Computed values

ordered Sr2PtCd3Al2.5Ga1.5 (Fmm2, No. 42)
functional: DFT (r2SCAN)
atomic volume: 23 A^3/atom

ScAlAs2S8 (P-4)
functional: DFT (LDA)
atomic volume: 23 A^3/atom

Fe8Co2Si (C2/m, No. 12)
functional: PET-OMat-S (machine-learned potential)
atomic volume: 11 A^3/atom

karelianite (vanadium sesquioxide)
functional: DFT (r2SCAN)
atomic volume: 10 A^3/atom
observed: volume 9.88 Å³/atom (diffraction)

Ta3NbC5 (Cm, No. 8)
functional: DFT (r2SCAN)
atomic volume: 12 A^3/atom

Sc4SbBi3 (P2/c, No. 13)
functional: r2SCAN+SOC
atomic volume: 27 A^3/atom

CdAuSn (F-43m)
functional: MS-PBEl
atomic volume: 23 A^3/atom

LaIrRhO6 (P312, No. 149)
functional: DFT (PBEsol)
remark: not the ground state
atomic volume: 13 A^3/atom

Ti3Ni4Si4 (Immm, No. 71)
functional: DFT (PBEsol)
atomic volume: 13 A^3/atom

lutetium phosphate (I4_1/a, No. 88)
functional: hybrid DFT (HSE06)
atomic volume: 10 A^3/atom
observed: LuPO4 (I41/amd): volume 11.44 Å³/atom (298 K, diffraction)

Pb2Cd2SnSe5 (R-3m, No. 166)
functional: hybrid DFT (HSE06)
atomic volume: 26 A^3/atom

Ta2WSi2 (P4/mbm, No. 127)
functional: DFT (PBEsol)
atomic volume: 15 A^3/atom

ScNi5Al4 (P4/mmm, No. 123)
functional: DFT (r2SCAN)
atomic volume: 12 A^3/atom

Be4Sn4P4Bi3Sb (P1, No. 1)
functional: MACE-MPA-0 (machine-learned potential)
atomic volume: 25 A^3/atom

Fe6In2Sn3Pb (Imm2, No. 44)
functional: DFT (r2SCAN)
remark: not the ground state
atomic volume: 19 A^3/atom

Rb5KAsBi (P3m1, No. 156)
functional: DFT (r2SCAN)
atomic volume: 47 A^3/atom

Hf3ZrNi4Ga2BiSb (C2, No. 5)
functional: SG4
atomic volume: 18 A^3/atom

K2SrCd2O4 (C2/m, No. 12)
functional: DFT (PBEsol)
atomic volume: 18 A^3/atom

ordered ZrPtSi0.25Ge0.75 (Pm, No. 6)
functional: PET-OMat-S (machine-learned potential)
atomic volume: 17 A^3/atom

BaLaZn2Si2 (P-3m1, No. 164)
functional: r2SCAN+SOC
atomic volume: 25 A^3/atom

Cd4ZnHgS6 (Cm, No. 8)
functional: vdW-DF3-opt2
atomic volume: 24 A^3/atom

MgYAu2Zn2 (P-3m1)
functional: r2SCAN+D3(BJ)
atomic volume: 19 A^3/atom

Co8Al (I4/mmm, No. 139)
functional: MEAM (force field)
atomic volume: 11 A^3/atom

BaEuH2Cl2 (Imma, No. 74)
functional: DFT (PBEsol)
atomic volume: 20 A^3/atom